DFT results

Calculations on Ruddlesden-Popper Ba2ZrO4 (I4/mmm, no. 139) with WC yield a calculated smallest direct gap of 3.193 eV.
Calculations on YHfNbO6 (P-31c, no. 163) with SevenNet-0 (machine-learned potential) yield a formation energy of -3.21 eV per atom.
Calculations on Hf4AuGa (I422, no. 97) with GGA-PBEsol yield a volume of 19.6 Å³ per atom.
With GGA-PBEsol, we obtain for PdAuPtSn2 (P3m1, no. 156) (at the lattice parameters of PdAuNiSn2) (remark: without LO-TO splitting) a highest zone-center phonon of 228 cm⁻¹.
Calculations on B4PAs2Sb (Pmm2) (+0.5% biaxial strain in the (100) plane) with SCAN+rVV10 yield a calculated smallest direct gap of 0.850 eV.
With MACE-MPA-0+D3(BJ) (machine-learned potential), we obtain for ScTiNO2 (I212121, no. 24) a volume of 10.8 Å³ per atom.
Calculations on ordered InP0.4As0.4Sb0.2 (Cm, no. 8) (ε_[100] = +1.6%, uniaxial) with GGA-PBEsol yield a lowest optical phonon at the zone centre (negative if imaginary) of 39.02 cm⁻¹.
Calculations on ordered Hg0.5Zn0.5Se0.75Te0.25 (R3m, no. 160) with r2SCAN+rVV10 yield a formation energy of -0.43 eV per atom.
With SOGGA11, we obtain for Nb2Mo4IrGa (Pm, no. 6) a density of states within about 0.2 eV of the Fermi level of 1.089 states/eV per atom.
Calculations on Heusler ZrCu2In (at 8 gigapascals) with WC yield a volume of 15.2 Å³ per atom. In experiments on ZrCu2In (Fm-3m) at ambient pressure, the volume is 16.15 Å³/atom (diffraction).
With WC, we obtain for CdZn5S4Se2 (P3m1, no. 156) a volume of 21.0 Å³ per atom.
Calculations on BaScSiF (P4/nmm) (+1.5% biaxial strain in the (100) plane, other dimensions held) with GGA-PBEsol (remark: without LO-TO splitting) yield a highest zone-center phonon of 304 cm⁻¹.
Calculations on ordered Hf0.5Ti0.5IrAuGa (P-4m2, no. 115) with DFT-LDA yield a density of states within about 0.2 eV of the Fermi level of 0.482 states/eV per atom.
Calculations on CaMg2H6 (P4/mmm) with r2SCAN meta-GGA yield a static dielectric constant of 12.4.
With HSE06 hybrid DFT, we obtain for V2WIn (P4/mmm, no. 123) (remark: doubtful: a missing or small moment may come from starting with too little spin, or none) a lowest optical phonon at the zone centre (negative if imaginary) of 119.4 cm⁻¹.
With DFT-LDA, we obtain for cubic perovskite BaNbO3 a volume of 13.2 Å³ per atom. Experimentally, it has a volume of 13.18 Å³/atom (diffraction).
With r2SCAN meta-GGA, we obtain for ScPd2Zn (P4/mmm, no. 123) a formation energy of -0.74 eV per atom.
Calculations on SrAg2GaGe (I4mm, no. 107) with HISS yield a density of states within about 0.2 eV of the Fermi level of 0.314 states/eV per atom.
Calculations on MnHfN2 (P3m1, no. 156) with r2SCAN+rVV10 (remark: doubtful: a missing or small moment may come from starting with too little spin, or none) yield a calculated band gap of 0.00 eV.
Calculations on A15 Nb3In (+1% biaxial strain parallel to (110), zero out-of-plane strain) with r2SCAN+SOC yield a density of states within about 0.2 eV of the Fermi level of 1.503 states/eV per atom, an energy relative to the unstrained cell of 3.659 meV/atom and a mean in-plane stress, positive in tension of 3.049 GPa.
Calculations on Ir7Ga (Fm-3m, no. 225) with DFT-LDA (remark: doubtful: it includes the strain energy of another functional's geometry) yield a formation energy of -0.06 eV per atom.
Calculations on CaCAs2 (R-3m, no. 166) with PET-MAD-S 1.6 (machine-learned potential) (remark: without LO-TO splitting) yield a highest zone-center phonon of 1175 cm⁻¹.
With r2SCAN+D4, we obtain for LiZn2GaS4 (I-42m, no. 121) (at 15 gigapascals) a calculated smallest direct gap of 3.458 eV.
With GGA-PBEsol, we obtain for Ba2Lu2O5 (P4/mmm) (at 12 GPa) a volume of 15.2 Å³ per atom.